Computed values

Calculations on a neutral chlorine vacancy in rock-salt CsCl (32-atom host supercell) with PBEsol0 yield a calculated widest gap near the Fermi level of 4.876 eV, a calculated gap between filled and empty levels of 1.298 eV, a net spin moment of the cell of 1 μB and a largest spin moment on one atom of 0.010 μB. In the lab, undoped CsCl (Pm-3m) shows a band gap of 8.3 eV. Calculations on PbSi2N4 [I-42d] with HSE06+D3(BJ) (remark: doubtful) yield a calculated widest gap near the Fermi level of 2.022 eV. With PBE+D3(BJ)+U, we obtain for a neutral zinc antisite on the sulfur site (site 5 of 6) in ordered Cd0.5Zn0.5S [Pm] (24-atom host supercell) a calculated widest gap near the Fermi level of 1.077 eV and a calculated gap between filled and empty levels of 0.000 eV. Calculations on a neutral oxygen vacancy in α-cristobalite SiO2 (24-atom host supercell) with AM05 yield a calculated widest gap near the Fermi level of 5.816 eV and a calculated gap between filled and empty levels of 5.816 eV. Experiment gives undoped SiO2 (amorphous) a band gap of 8.9 eV (approximate). Calculations on a substitutional carbon impurity at the nitrogen site (site 1 of 4) in alpha-Ge3N4 (substituted fraction x = 1/16) with DFT-PBEsol yield a calculated widest gap near the Fermi level of 1.424 eV and a calculated gap between filled and empty levels of 0.607 eV. Calculations on a neutral germanium vacancy in a sheet of GeSe2 (36-atom host supercell) with DFT-HSE06 yield a calculated widest gap near the Fermi level of 1.330 eV and a calculated gap between filled and empty levels of 1.330 eV. With PBE+D4, we obtain for a neutral gallium vacancy (next to 1 Ga and 3 Se) in ordered In0.5Ga0.5Se0.5Te0.5 [P3m1] (32-atom host supercell) a calculated widest gap near the Fermi level of 0.324 eV and a calculated gap between filled and empty levels of 0.000 eV. Calculations on a neutral aluminum antisite on the sulfur site (next to 3 Al and 1 Li) in AlLiS2 [P3m1] (36-atom host supercell) with PBE+D4 yield a calculated widest gap near the Fermi level of 0.890 eV and a calculated gap between filled and empty levels of 0.000 eV. With r2SCANh, we obtain for a neutral lanthanum vacancy in hexagonal LaCl3 [P63/m] (24-atom host supercell) a calculated widest gap near the Fermi level of 4.626 eV, a calculated gap between filled and empty levels of 0.356 eV, a net spin moment of the cell of 3 μB and a largest spin moment on one atom of 0.410 μB. Measurements on undoped LaCl3 (P63/m) find a band gap of 7.0 eV. With PBE0@PBE, we obtain for a neutral gallium antisite on the indium site in ordered In0.5GaAl0.5O3 [R3] (40-atom host supercell) a calculated widest gap near the Fermi level of 5.029 eV and a calculated gap between filled and empty levels of 5.029 eV. With revPBE+D3(BJ), we obtain for willemite-II Si3N4 a calculated widest gap near the Fermi level of 4.117 eV and a calculated gap between filled and empty levels of 4.117 eV. Experimentally, Si3N4 (amorphous) has a band gap of 5.0 eV (298 K). With DFT-HSE06, we obtain for a neutral sulfur vacancy (site 1 of 4) in MoSTe [P3m1] (36-atom host supercell) a calculated widest gap near the Fermi level of 0.271 eV and a calculated gap between filled and empty levels of 0.271 eV.